Q: What does rev-vdW-DF2 give for Nb₂RhTa [P4/mmm]?
A: The density of states N(E) averaged over approximately EF ± 0.2 eV is 0.923 states/eV per atom and the Fermi velocity averaged over the Fermi surface is 3.633 10⁵ m/s.

Task: estimate the PET-MAD-S 1.6 (machine-learned potential) result for AlB₂InP₄ [Pmm2].
Answer: volume per atom 16.8 Å³ per atom

Q: What does r²SCAN give for Ge₈SiSn₃ [P3m1] (remark: without LO-TO splitting)?
A: The highest Γ-point phonon frequency is 371 cm-1.

Q: What does HISS+SOC give for TaWMoAs3 [R3]?
A: The volume per atom is 16.1 Å³ per atom.

Task: estimate the r²SCAN result for ZnCoB [P4/nmm].
Answer: bulk resistivity × MFP, c direction 22.96 10⁻¹⁶ Ω m²

Q: What does MACE-MPA-0 (machine-learned potential) give for BaLa2SnO6 [R3] (on the lattice of SrLa2SnO6) (remark: without LO-TO splitting)?
A: The highest Γ-point phonon frequency is 578 cm-1.

Task: estimate the HSE06+D3(BJ) result for Ga₂Se₅ [C2/m].
Answer: B0 28 GPa

Q: What does PET-MAD-S 1.6 (machine-learned potential) give for Ca2HfZrSbP3 [Pm]?
A: The volume per atom is 22.7 Å³ per atom.

Q: What does MACE-MPA-0+D3(BJ) (machine-learned potential) give for Li₂MgO₂Se₂Sr₂ [I4/mmm]?
A: The B0 is 66 GPa.

Q: What does mBEEF give for InAu2Sb [R-3m] (+2.4% uniaxial strain along [1-100])?
A: The density of states N(E) averaged over approximately EF ± 0.2 eV is 0.438 states/eV per atom, the Fermi velocity averaged over the Fermi surface is 10.86 10⁵ m/s and the uniaxial tensile stress (negative in compression) is 0.209 GPa.

Task: estimate the PET-MAD-S 1.6+D3(BJ) (machine-learned potential) result for S₂SeTeZn₄ [Pm] (-1.6% strain applied along the [100] axis).
Answer: strain-induced change in total energy 1.905 meV per atom and uniaxial tensile stress (negative in compression) -1.717 GPa

Task: estimate the PBEsol result for IrNbSn [F-43m].
Answer: Poisson's ratio from the Hill-averaged bulk and shear moduli 0.325, longitudinal sound speed in the polycrystalline material 5.046 km/s, aggregate shear-wave velocity VS 2.571 km/s and elastic Debye temperature θD 318.4 K

Q: What does r²SCAN give for LiO₂Sr [P4/mmm]?
A: The volume per atom is 13.2 Å³ per atom.

Q: What does DD-RSH-CAM give for Cs₂H₅Na₃ [C2/m]?
A: The computed Eg^dir is 5.318 eV.

Task: estimate the MACE-MPA-0 (machine-learned potential) result for O₂Ru₂S₄Sr [C2] (under biaxial strain of +1% in the (001) plane) (remark: doubtful: it relaxed to a cell whose proportions differ from the given one's by over 8%; without LO-TO splitting).
Answer: highest Γ-point phonon frequency 439 cm-1

Experiment gives unstrained Pt3V (Pm-3m) a volume of 14.49 Å³/atom (diffraction).
Task: estimate the MEAM (force field) result for Pt₃V [Pm-3m] (-1.5% strain applied along the [001] axis).
Answer: volume per atom 14.4 Å³ per atom